{"formula": "rock-salt SiC", "sg": "Fm-3m", "experiment": "SiC (phase not stated): formation enthalpy -65.3 kJ/mol, or -0.338 eV/atom (298 K)", "xc": "DFT-PBE", "remark": "doubtful: it includes the strain energy of another functional's geometry", "enthalpy of formation [eV/atom]": 0.47}
{"formula": "Ag2 Br1 F1", "sg": "Amm2", "case": "at 4 GPa", "xc": "SevenNet-0 (machine-learned potential)", "remark": "doubtful: it relaxed to a cell whose proportions differ from the given one's by over 8%", "mean atomic volume [Å³/atom]": 17.8}
{"formula": "Al2 N1 P1", "sg": "P4̄m2", "xc": "PBE+D3(BJ)", "minimum optical phonon frequency ω_min at the Γ point (imaginary modes negative) [1/cm]": 211.8}
{"formula": "S3 Se1 Sn2", "sg": "P3m1", "xc": "PBE0@PBE", "calculated bandgap [eV]": 2.20}
{"formula": "Cl2 Mo1 P2 W1", "sg": "P6̄m2", "case": "on the lattice of MoWP2Br2", "xc": "rVV10", "density of states within about 0.2 eV of the Fermi energy [states/eV per atom]": 0.980}
{"formula": "alpha-elemental tin", "sg": "Fd3̄m", "experiment": "bulk modulus 43 GPa (diamond cubic (alpha))", "xc": "DFT-r2SCAN", "compression modulus [GPa]": 44}
{"formula": "Al6C3As2", "sg": "R-3m", "xc": "DFT-PBE", "density of states within about 0.4 eV of the Fermi energy [states/eV per atom]": 0.134}
{"formula": "C5 Pb1 Si4", "sg": "P3m1", "xc": "r²SCAN+D3(BJ)", "mean atomic volume [Å³/atom]": 11.7}
{"formula": "Al1 Cu2 Ir1", "sg": "R3m", "case": "at 2.5 GPa", "xc": "DFT (LDA)", "density of states within about 0.2 eV of the Fermi energy [states/eV per atom]": 0.430}
{"formula": "Ni1 P1 S4", "case": "two-dimensional crystal", "xc": "DFT-PBE", "remark": "doubtful: it includes the strain energy of another functional's geometry", "enthalpy of formation [eV/atom]": -0.16}
{"formula": "CrSe2", "sg": "P-3m1", "case": "-1.5% biaxial strain in the (0001) plane", "xc": "DFT-r2SCAN", "density of states within about 0.2 eV of the Fermi energy [states/eV per atom]": 0.466, "mean Fermi velocity ⟨v_F⟩ [10⁵ m/s]": 4.765, "spin polarization around the Fermi energy [%]": 56.27, "maximum local spin moment [Bohr magnetons]": 2.815}
{"formula": "Nb1 O8 Ta1 Y2", "sg": "C2", "case": "-2.4% biaxial strain in the (010) plane", "xc": "DFT-PBE", "remark": "doubtful", "CBM effective mass [m_e]": 1.88}
{"formula": "Hf1 O8 Ti2 W1", "sg": "Pm", "case": "-4.5% uniaxial strain along [100]", "xc": "DFT-PBEsol", "density of states within about 0.4 eV of the Fermi energy [states/eV per atom]": 0.483, "E_strain [meV atom⁻¹]": 8.961, "uniaxial stress σ (positive in tension) [GPa]": -5.355}
{"formula": "C1 Ge1 Pb2", "sg": "P4̄m2", "xc": "DFT-r2SCAN", "Debye characteristic temperature from elastic data [K]": 177.5}
{"formula": "tungsten mononitride", "sg": "P6₃mc", "case": "-3.6% biaxial strain in the (0001) plane, other dimensions held", "xc": "DFT-PBE", "density of states within about 0.2 eV of the Fermi energy [states/eV per atom]": 0.615, "mean Fermi velocity ⟨v_F⟩ [10⁵ m/s]": 4.311, "E_strain [meV atom⁻¹]": 64.15, "mean in-plane stress σ_∥ (positive = tensile) [GPa]": -25.98}
{"formula": "S1 Se1 Sn1", "case": "two-dimensional crystal", "xc": "GLLB-SC", "calculated direct band gap [eV]": 2.218}
{"formula": "Bi2 Ga1 O6 Sc1", "sg": "R3̄", "case": "-2% biaxial strain in the (0001) plane", "xc": "DFT (LDA)", "CBM effective mass [m_e]": 0.42}
{"formula": "Zr2Mo2InTe8", "sg": "Imm2", "xc": "DFT-PBEsol", "remark": "doubtful: it includes the strain energy of another functional's geometry", "enthalpy of formation [eV/atom]": -0.47}
{"formula": "B8 Fe1 Mg3", "sg": "Cmmm", "case": "+1% biaxial strain in the (001) plane", "xc": "DFT-PBE", "density of states within about 0.4 eV of the Fermi energy [states/eV per atom]": 0.319, "spin polarization around the Fermi energy [%]": -5.24, "maximum local spin moment [Bohr magnetons]": 1.755, "E_strain [meV atom⁻¹]": 1.989, "mean in-plane stress σ_∥ (positive = tensile) [GPa]": 3.406}
{"formula": "Ba2 Nb1 O6 Ti1", "sg": "P4/mmm", "case": "on the lattice of Ba2HfNbO6", "xc": "DFT-r2SCAN", "density of states within about 0.2 eV of the Fermi energy [states/eV per atom]": 0.231}
{"formula": "C4 Si5 Sn1", "sg": "R3m", "xc": "r²SCAN+rVV10", "density of states within about 0.2 eV of the Fermi energy [states/eV per atom]": 0.179}
{"formula": "cubic perovskite calcium metastannate", "experiment": "CaSnO3 (orthorhombic, Pnma): longitudinal speed of sound 6.97 km/s (polycrystal); CaSnO3 (perovskite structure, Pnma): transverse speed of sound 3.87 km/s (polycrystal)", "xc": "MACE-MPA-0 (machine-learned potential)", "speed of sound (longitudinal, polycrystalline) [km/s]": 7.149, "transverse sound velocity v_t of the polycrystalline aggregate [km/s]": 4.035, "Debye characteristic temperature from elastic data [K]": 561.8}
{"formula": "copper magnesium tin sulfide", "sg": "P3̄m1", "xc": "AM05", "density of states within about 0.2 eV of the Fermi energy [states/eV per atom]": 0.574}
{"formula": "WMoS2Te2", "sg": "P-6m2", "case": "at 2 GPa", "xc": "PBE+D3(BJ)", "lattice parameter a [Å]": 3.280, "cell parameter along the c axis [Å]": 12.69, "density [g/cm3]": 8.414, "mean distance to the closest neighbouring atom [Å]": 2.555, "shortest bond length from Mo to its first coordination sphere [Å]": 2.677, "maximum distance from Mo to its first-shell neighbors [Å]": 2.677}
{"formula": "InB2Sb3", "sg": "Fmm2", "xc": "DFT (LDA)", "remark": "doubtful", "density of states within about 0.2 eV of the Fermi energy [states/eV per atom]": 0.360}
{"formula": "Cs1 Nb1 O6 W1", "sg": "Imma", "case": "+4.5% biaxial strain in the (100) plane, other dimensions held", "xc": "DFT-PBE", "CBM effective mass [m_e]": 0.84}
{"formula": "IrPt2Te6", "sg": "C2/m", "xc": "DFT (LDA)", "remark": "doubtful: it includes the strain energy of another functional's geometry", "enthalpy of formation [eV/atom]": -0.37}
{"formula": "BN", "case": "sheet", "xc": "DFT-PBE", "E_vac − E_CBM [eV]": 1.19}
{"formula": "potassium tetrafluorogallate", "sg": "I4/mcm", "xc": "SevenNet-0 (machine-learned potential)", "remark": "without LO-TO splitting", "top zone-centre optical mode [1/cm]": 576}
{"formula": "B2 WMo", "xc": "optB88-vdW", "calculated bandgap [eV]": 0.00}
{"formula": "C2 Mo1 Nb1 Ta2", "sg": "P3m1", "xc": "DFT-r2SCAN", "enthalpy of formation [eV/atom]": -0.56}
{"formula": "Hg2 S1 Te1", "sg": "R3m", "xc": "DFT-PBEsol", "remark": "doubtful", "mean distance to the closest neighbouring atom [Å]": 2.615, "cell parameter along the c axis [Å]": 21.59}